First-principles data

rigid-ion Morse (force field) gives Zn7SrO8 in P3m1 (remark: without LO-TO splitting) a highest Γ-point phonon frequency of 683 cm-1.

PET-OMat-S (machine-learned potential) gives PdCoIr2Si2 in P3m1 an enthalpy of formation of -0.41 eV per atom.

PBEsol predicts that Al4Co2Mn in R-3m has a crystal density of 5.102 g cm⁻³, a mean nearest-neighbour (NN) spacing of 2.416 Å, a unit-cell edge length a of 4.053 Å, a unit-cell parameter c of 19.27 Å and a mean Co-site bond distance (CN = 11) of 2.550 Å.

vdW-DF predicts that TlKO in C2/m (under uniaxial strain of +1.6% in the [100] direction) has an effective mass of electrons of 0.41 m₀.

r2SCAN+rVV10 gives CrGaInScO6 in R3 an enthalpy of formation of -2.56 eV per atom.

mBEEF gives PtYPO in P4/nmm (fixed LaPtPO cell) a calculated bandgap energy of 0.00 eV.

r2SCAN predicts that RuIr3O8 in Immm (under uniaxial strain of +3% in the [100] direction) has a largest Ru–ligand distance in the first coordination shell of 2.010 Å and an average strain perpendicular to the loading direction of -0.924 %.

r2SCAN+D3(BJ) gives rhombohedral Sb2Te3 in R-3m (+2.25% shear strain between [1-100] and [0001]) a calculated min. direct gap of 0.281 eV.

r2SCAN+D4 gives RbMg4Sb3 in P4/mmm (-1% uniaxial strain along [001]) a calculated min. direct gap of 1.377 eV.

As measured, BNH2 (P43212) at ambient pressure has a volume of 10.14 Å³/atom (diffraction). r2SCAN+D3(BJ) gives crystalline borazine (BNH2) (at p = 2 GPa) a volume per atom of 8.0 Å³ per atom.

In the lab, Pd3Ta (I4/mmm) at ambient pressure shows a volume of 15.01 Å³/atom (diffraction). r2SCAN gives D022 Pd3Ta in I4/mmm (at p = 20 GPa) a volume per atom of 14.2 Å³ per atom.

PBEsol gives Co8Cr in I4/mmm (under uniaxial strain of +1.6% in the [100] direction) (remark: doubtful) a calculated bandgap energy of 0.00 eV.

rVV10 predicts that C14H14PtO16 in P-1 has a Hill shear modulus of 9.98 GPa, a VRH Young's modulus of 26.40 GPa and a Poisson's ratio νH in the Hill approximation of 0.322.

mTASK gives LuWO4 in C2/c a density of electronic states g(E) within roughly 0.4 eV on either side of the Fermi level of 0.327 states/eV per atom.

SCAN+rVV10 gives Fe2RuSr3Se9 in P-3m1 a magnetic moment of 0.69 Bohr magnetons per atom.

HSE06 predicts that Cr2Y2C3 in C2/m ((001)-plane biaxial strain: +2%) has a calculated bandgap energy of 0.00 eV.